| Compound | Space group | Case | Method | Remark | Result | observed |
|---|---|---|---|---|---|---|
| SrZn2BeO4 | I-42m | temperature: 300, grain: 20 | Boltzmann equation in PBEsol | - | directionally averaged lattice thermal conductivity κl at 300 K from the phonon BTE with PBEsol force constants 6.65 W/m-K; smallest principal value of the PBEsol BTE lattice thermal conductivity tensor at 300 K 4.68 W/m-K; κL,max/κL,min at 300 K from the PBEsol phonon BTE 1.63; mean relative phonon linewidth at 300 K (BTE, PBEsol) 2.05 %; relative contribution of phonon coherences to the lattice thermal conductivity at 300 K (BTE, PBEsol) 4.99 %; orientation-averaged lattice thermal conductivity κ_lat including grain-boundary scattering (d = 20 nm, T = 300 K, PBEsol-BTE) 3.11 W/m-K | - |
| Hg2BeTe3 | Cmc21 | temperature: 300 | Boltzmann equation in PBEsol | - | directionally averaged lattice thermal conductivity κl at 300 K from the phonon BTE with PBEsol force constants 1.20 W/m-K; smallest principal value of the PBEsol BTE lattice thermal conductivity tensor at 300 K 1.06 W/m-K; κL,max/κL,min at 300 K from the PBEsol phonon BTE 1.28; mean relative phonon linewidth at 300 K (BTE, PBEsol) 3.36 %; relative contribution of phonon coherences to the lattice thermal conductivity at 300 K (BTE, PBEsol) 5.99 % | - |
| TiFeCoAl | F-43m | temperature: 300 | Boltzmann equation in PBEsol | without scattering by electrons | directionally averaged lattice thermal conductivity κl at 300 K from the phonon BTE with PBEsol force constants 55.30 W/m-K; smallest principal value of the PBEsol BTE lattice thermal conductivity tensor at 300 K 55.30 W/m-K; κL,max/κL,min at 300 K from the PBEsol phonon BTE 1.00 | - |
| BaLa2ZnO5 | I4/mcm | temperature: 300 | Boltzmann equation in PBEsol | - | directionally averaged lattice thermal conductivity κl at 300 K from the phonon BTE with PBEsol force constants 2.26 W/m-K; smallest principal value of the PBEsol BTE lattice thermal conductivity tensor at 300 K 2.17 W/m-K; κL,max/κL,min at 300 K from the PBEsol phonon BTE 1.12; mean relative phonon linewidth at 300 K (BTE, PBEsol) 4.03 %; relative contribution of phonon coherences to the lattice thermal conductivity at 300 K (BTE, PBEsol) 21.13 % | - |
| Ba3Ta4O12 | Im-3m | temperature: 300 | Boltzmann equation in PBEsol | without scattering by electrons; metallic, and in good metals electrons carry most of the heat; the lattice part leaves out scattering by electrons, so may be too high | directionally averaged lattice thermal conductivity κl at 300 K from the phonon BTE with PBEsol force constants 11.39 W/m-K; smallest principal value of the PBEsol BTE lattice thermal conductivity tensor at 300 K 11.39 W/m-K; κL,max/κL,min at 300 K from the PBEsol phonon BTE 1.00 | - |
| orthorhombic MgSiN2 | - | temperature: 300, grain: 1000 | Boltzmann equation in PBEsol | - | directionally averaged lattice thermal conductivity κl at 300 K from the phonon BTE with PBEsol force constants 52.51 W/m-K; smallest principal value of the PBEsol BTE lattice thermal conductivity tensor at 300 K 47.92 W/m-K; κL,max/κL,min at 300 K from the PBEsol phonon BTE 1.15; mean relative phonon linewidth at 300 K (BTE, PBEsol) 0.44 %; relative contribution of phonon coherences to the lattice thermal conductivity at 300 K (BTE, PBEsol) 0.64 %; orientation-averaged lattice thermal conductivity κ_lat including grain-boundary scattering (d = 1000 nm, T = 300 K, PBEsol-BTE) 40.30 W/m-K | thermal conductivity 23 W/(m K) (ceramic, 300 K) |
| Ag2AlBS4 | I-4 | temperature: 300 | Boltzmann equation in PBEsol | - | directionally averaged lattice thermal conductivity κl at 300 K from the phonon BTE with PBEsol force constants 1.26 W/m-K; smallest principal value of the PBEsol BTE lattice thermal conductivity tensor at 300 K 1.13 W/m-K; κL,max/κL,min at 300 K from the PBEsol phonon BTE 1.17; mean relative phonon linewidth at 300 K (BTE, PBEsol) 3.29 %; relative contribution of phonon coherences to the lattice thermal conductivity at 300 K (BTE, PBEsol) 12.94 % | - |
| Ag2CdGeTe4 | I-4 | temperature: 300 | Boltzmann equation in PBEsol | without scattering by electrons | directionally averaged lattice thermal conductivity κl at 300 K from the phonon BTE with PBEsol force constants 1.39 W/m-K; smallest principal value of the PBEsol BTE lattice thermal conductivity tensor at 300 K 1.39 W/m-K; κL,max/κL,min at 300 K from the PBEsol phonon BTE 1.02 | - |
| ordered Mg0.875Cd0.0625Zn0.0625O | P4/mmm | temperature: 300, grain: 20 | Boltzmann equation in PBEsol | - | directionally averaged lattice thermal conductivity κl at 300 K from the phonon BTE with PBEsol force constants 14.52 W/m-K; smallest principal value of the PBEsol BTE lattice thermal conductivity tensor at 300 K 14.46 W/m-K; κL,max/κL,min at 300 K from the PBEsol phonon BTE 1.01; mean relative phonon linewidth at 300 K (BTE, PBEsol) 1.39 %; orientation-averaged lattice thermal conductivity κ_lat including grain-boundary scattering (d = 20 nm, T = 300 K, PBEsol-BTE) 4.99 W/m-K | - |
| Bi2Si3O9 | P63/m | temperature: 300 | Boltzmann equation in PBEsol | - | directionally averaged lattice thermal conductivity κl at 300 K from the phonon BTE with PBEsol force constants 2.33 W/m-K; smallest principal value of the PBEsol BTE lattice thermal conductivity tensor at 300 K 2.25 W/m-K; κL,max/κL,min at 300 K from the PBEsol phonon BTE 1.05; mean relative phonon linewidth at 300 K (BTE, PBEsol) 2.51 %; relative contribution of phonon coherences to the lattice thermal conductivity at 300 K (BTE, PBEsol) 13.69 % | - |
| Al4SnSb2Te | I-42m | temperature: 300 | Boltzmann equation in PBEsol | - | directionally averaged lattice thermal conductivity κl at 300 K from the phonon BTE with PBEsol force constants 19.84 W/m-K; smallest principal value of the PBEsol BTE lattice thermal conductivity tensor at 300 K 18.26 W/m-K; κL,max/κL,min at 300 K from the PBEsol phonon BTE 1.13; mean relative phonon linewidth at 300 K (BTE, PBEsol) 0.65 %; relative contribution of phonon coherences to the lattice thermal conductivity at 300 K (BTE, PBEsol) 0.80 % | - |
| CuPdSbS3 | P212121 | temperature: 300 | Boltzmann equation in PBEsol | - | directionally averaged lattice thermal conductivity κl at 300 K from the phonon BTE with PBEsol force constants 2.50 W/m-K; smallest principal value of the PBEsol BTE lattice thermal conductivity tensor at 300 K 1.99 W/m-K; κL,max/κL,min at 300 K from the PBEsol phonon BTE 1.66; mean relative phonon linewidth at 300 K (BTE, PBEsol) 1.37 %; relative contribution of phonon coherences to the lattice thermal conductivity at 300 K (BTE, PBEsol) 5.57 % | - |
| Li4Sr2MgSi2N6 | C2/m | temperature: 300 | Boltzmann equation in PBEsol | - | directionally averaged lattice thermal conductivity κl at 300 K from the phonon BTE with PBEsol force constants 3.22 W/m-K; smallest principal value of the PBEsol BTE lattice thermal conductivity tensor at 300 K 2.59 W/m-K; κL,max/κL,min at 300 K from the PBEsol phonon BTE 1.63; mean relative phonon linewidth at 300 K (BTE, PBEsol) 4.20 %; relative contribution of phonon coherences to the lattice thermal conductivity at 300 K (BTE, PBEsol) 13.00 % | - |
| kyanite (Al2SiO5) | P-1 | temperature: 300, grain: 20 | Boltzmann equation in PBEsol | - | directionally averaged lattice thermal conductivity κl at 300 K from the phonon BTE with PBEsol force constants 22.08 W/m-K; smallest principal value of the PBEsol BTE lattice thermal conductivity tensor at 300 K 20.29 W/m-K; κL,max/κL,min at 300 K from the PBEsol phonon BTE 1.25; mean relative phonon linewidth at 300 K (BTE, PBEsol) 0.81 %; relative contribution of phonon coherences to the lattice thermal conductivity at 300 K (BTE, PBEsol) 3.73 %; orientation-averaged lattice thermal conductivity κ_lat including grain-boundary scattering (d = 20 nm, T = 300 K, PBEsol-BTE) 6.43 W/m-K | thermal conductivity 14.2 W/(m K) (kyanite, polycrystal, 298 K) |
| Li2CaSiO4 | I-42m | temperature: 300 | Boltzmann equation in PBEsol | - | directionally averaged lattice thermal conductivity κl at 300 K from the phonon BTE with PBEsol force constants 6.89 W/m-K; smallest principal value of the PBEsol BTE lattice thermal conductivity tensor at 300 K 4.99 W/m-K; κL,max/κL,min at 300 K from the PBEsol phonon BTE 1.57; mean relative phonon linewidth at 300 K (BTE, PBEsol) 1.95 %; relative contribution of phonon coherences to the lattice thermal conductivity at 300 K (BTE, PBEsol) 5.70 % | - |
| wurtz-kesterite Ag2ZnSiS4 | - | temperature: 300 | Boltzmann equation in PBEsol | - | directionally averaged lattice thermal conductivity κl at 300 K from the phonon BTE with PBEsol force constants 0.80 W/m-K; smallest principal value of the PBEsol BTE lattice thermal conductivity tensor at 300 K 0.76 W/m-K; κL,max/κL,min at 300 K from the PBEsol phonon BTE 1.15; mean relative phonon linewidth at 300 K (BTE, PBEsol) 3.71 %; relative contribution of phonon coherences to the lattice thermal conductivity at 300 K (BTE, PBEsol) 15.29 % | - |
| GaSiO3 | P-31m | temperature: 300 | Boltzmann equation in PBEsol | - | directionally averaged lattice thermal conductivity κl at 300 K from the phonon BTE with PBEsol force constants 39.07 W/m-K; smallest principal value of the PBEsol BTE lattice thermal conductivity tensor at 300 K 26.90 W/m-K; κL,max/κL,min at 300 K from the PBEsol phonon BTE 1.68; mean relative phonon linewidth at 300 K (BTE, PBEsol) 0.80 %; relative contribution of phonon coherences to the lattice thermal conductivity at 300 K (BTE, PBEsol) 1.00 % | - |
| NiAsO3 | P21/c | temperature: 300 | Boltzmann equation in PBEsol | without scattering by spins | directionally averaged lattice thermal conductivity κl at 300 K from the phonon BTE with PBEsol force constants 1.72 W/m-K; smallest principal value of the PBEsol BTE lattice thermal conductivity tensor at 300 K 1.45 W/m-K; κL,max/κL,min at 300 K from the PBEsol phonon BTE 1.39 | - |
| ordered CuGaSe0.5S1.5 | C2 | temperature: 300 | Boltzmann equation in PBEsol | - | directionally averaged lattice thermal conductivity κl at 300 K from the phonon BTE with PBEsol force constants 10.97 W/m-K; smallest principal value of the PBEsol BTE lattice thermal conductivity tensor at 300 K 9.96 W/m-K; κL,max/κL,min at 300 K from the PBEsol phonon BTE 1.20; mean relative phonon linewidth at 300 K (BTE, PBEsol) 1.84 %; relative contribution of phonon coherences to the lattice thermal conductivity at 300 K (BTE, PBEsol) 1.00 % | - |
| Zr3RhO | Cmcm | temperature: 300 | Boltzmann equation in PBEsol | without scattering by electrons; metallic, and in good metals electrons carry most of the heat; the lattice part leaves out scattering by electrons, so may be too high | directionally averaged lattice thermal conductivity κl at 300 K from the phonon BTE with PBEsol force constants 5.13 W/m-K; smallest principal value of the PBEsol BTE lattice thermal conductivity tensor at 300 K 4.21 W/m-K; κL,max/κL,min at 300 K from the PBEsol phonon BTE 1.39 | - |
| CaSiTeO6 | P312 | temperature: 300 | Boltzmann equation in PBEsol | - | directionally averaged lattice thermal conductivity κl at 300 K from the phonon BTE with PBEsol force constants 11.91 W/m-K; smallest principal value of the PBEsol BTE lattice thermal conductivity tensor at 300 K 5.47 W/m-K; κL,max/κL,min at 300 K from the PBEsol phonon BTE 2.76; mean relative phonon linewidth at 300 K (BTE, PBEsol) 0.93 %; relative contribution of phonon coherences to the lattice thermal conductivity at 300 K (BTE, PBEsol) 1.44 % | - |
| ScAlCO | R-3m | temperature: 300, grain: 20 | Boltzmann equation in PBEsol | - | directionally averaged lattice thermal conductivity κl at 300 K from the phonon BTE with PBEsol force constants 14.90 W/m-K; smallest principal value of the PBEsol BTE lattice thermal conductivity tensor at 300 K 14.73 W/m-K; κL,max/κL,min at 300 K from the PBEsol phonon BTE 1.02; mean relative phonon linewidth at 300 K (BTE, PBEsol) 2.58 %; relative contribution of phonon coherences to the lattice thermal conductivity at 300 K (BTE, PBEsol) 2.17 %; orientation-averaged lattice thermal conductivity κ_lat including grain-boundary scattering (d = 20 nm, T = 300 K, PBEsol-BTE) 5.26 W/m-K | - |
| MgGa2SiN4 | I-42m | temperature: 300 | Boltzmann equation in PBEsol | - | directionally averaged lattice thermal conductivity κl at 300 K from the phonon BTE with PBEsol force constants 79.77 W/m-K; smallest principal value of the PBEsol BTE lattice thermal conductivity tensor at 300 K 73.60 W/m-K; κL,max/κL,min at 300 K from the PBEsol phonon BTE 1.13; mean relative phonon linewidth at 300 K (BTE, PBEsol) 0.40 %; relative contribution of phonon coherences to the lattice thermal conductivity at 300 K (BTE, PBEsol) 0.17 % | - |
| YPtSb | F-43m | temperature: 300 | Boltzmann equation in PBEsol | - | directionally averaged lattice thermal conductivity κl at 300 K from the phonon BTE with PBEsol force constants 5.38 W/m-K; smallest principal value of the PBEsol BTE lattice thermal conductivity tensor at 300 K 5.38 W/m-K; κL,max/κL,min at 300 K from the PBEsol phonon BTE 1.00; mean relative phonon linewidth at 300 K (BTE, PBEsol) 0.99 %; relative contribution of phonon coherences to the lattice thermal conductivity at 300 K (BTE, PBEsol) 0.88 % | - |
| Mg2Sc3CrS8 | R-3m | temperature: 300 | Boltzmann equation in PBEsol | without scattering by spins | directionally averaged lattice thermal conductivity κl at 300 K from the phonon BTE with PBEsol force constants 8.45 W/m-K; smallest principal value of the PBEsol BTE lattice thermal conductivity tensor at 300 K 8.08 W/m-K; κL,max/κL,min at 300 K from the PBEsol phonon BTE 1.07 | - |
| thiogallate-type CdAl2Se4 | - | temperature: 300, grain: 20 | Boltzmann equation in PBEsol | - | directionally averaged lattice thermal conductivity κl at 300 K from the phonon BTE with PBEsol force constants 4.33 W/m-K; smallest principal value of the PBEsol BTE lattice thermal conductivity tensor at 300 K 4.28 W/m-K; κL,max/κL,min at 300 K from the PBEsol phonon BTE 1.03; mean relative phonon linewidth at 300 K (BTE, PBEsol) 1.10 %; relative contribution of phonon coherences to the lattice thermal conductivity at 300 K (BTE, PBEsol) 1.00 %; orientation-averaged lattice thermal conductivity κ_lat including grain-boundary scattering (d = 20 nm, T = 300 K, PBEsol-BTE) 1.23 W/m-K | - |
| alpha-SrTa2O6 | - | temperature: 300 | Boltzmann equation in PBEsol | - | directionally averaged lattice thermal conductivity κl at 300 K from the phonon BTE with PBEsol force constants 4.91 W/m-K; smallest principal value of the PBEsol BTE lattice thermal conductivity tensor at 300 K 3.41 W/m-K; κL,max/κL,min at 300 K from the PBEsol phonon BTE 2.27; mean relative phonon linewidth at 300 K (BTE, PBEsol) 2.11 %; relative contribution of phonon coherences to the lattice thermal conductivity at 300 K (BTE, PBEsol) 10.59 % | - |
| chalcopyrite CuGaTe2 | I-42d | temperature: 300 | Boltzmann equation in PBEsol | - | directionally averaged lattice thermal conductivity κl at 300 K from the phonon BTE with PBEsol force constants 12.93 W/m-K; smallest principal value of the PBEsol BTE lattice thermal conductivity tensor at 300 K 12.90 W/m-K; κL,max/κL,min at 300 K from the PBEsol phonon BTE 1.00; mean relative phonon linewidth at 300 K (BTE, PBEsol) 1.00 %; relative contribution of phonon coherences to the lattice thermal conductivity at 300 K (BTE, PBEsol) 1.00 % | thermal conductivity 8 W/(m K) (polycrystal, 295 K, laser flash with Dulong-Petit heat capacity) |
| ordered Mg0.5Hg0.5Te | I-42d | temperature: 300 | Boltzmann equation in PBEsol | - | directionally averaged lattice thermal conductivity κl at 300 K from the phonon BTE with PBEsol force constants 0.95 W/m-K; smallest principal value of the PBEsol BTE lattice thermal conductivity tensor at 300 K 0.94 W/m-K; κL,max/κL,min at 300 K from the PBEsol phonon BTE 1.01; mean relative phonon linewidth at 300 K (BTE, PBEsol) 3.98 %; relative contribution of phonon coherences to the lattice thermal conductivity at 300 K (BTE, PBEsol) 8.32 % | - |
| stannite CuZn2GaSe4 | - | temperature: 300 | Boltzmann equation in PBEsol | - | directionally averaged lattice thermal conductivity κl at 300 K from the phonon BTE with PBEsol force constants 10.76 W/m-K; smallest principal value of the PBEsol BTE lattice thermal conductivity tensor at 300 K 10.63 W/m-K; κL,max/κL,min at 300 K from the PBEsol phonon BTE 1.04; mean relative phonon linewidth at 300 K (BTE, PBEsol) 1.47 %; relative contribution of phonon coherences to the lattice thermal conductivity at 300 K (BTE, PBEsol) 1.45 % | - |
| Cd4BeTe5 | I-4 | temperature: 300 | Boltzmann equation in PBEsol | - | directionally averaged lattice thermal conductivity κl at 300 K from the phonon BTE with PBEsol force constants 3.90 W/m-K; smallest principal value of the PBEsol BTE lattice thermal conductivity tensor at 300 K 3.55 W/m-K; κL,max/κL,min at 300 K from the PBEsol phonon BTE 1.15; mean relative phonon linewidth at 300 K (BTE, PBEsol) 1.46 %; relative contribution of phonon coherences to the lattice thermal conductivity at 300 K (BTE, PBEsol) 2.21 % | - |
| La3NTe3 | Pnma | temperature: 300 | Boltzmann equation in PBEsol | - | directionally averaged lattice thermal conductivity κl at 300 K from the phonon BTE with PBEsol force constants 1.09 W/m-K; smallest principal value of the PBEsol BTE lattice thermal conductivity tensor at 300 K 0.69 W/m-K; κL,max/κL,min at 300 K from the PBEsol phonon BTE 2.56; mean relative phonon linewidth at 300 K (BTE, PBEsol) 2.54 %; relative contribution of phonon coherences to the lattice thermal conductivity at 300 K (BTE, PBEsol) 13.19 % | - |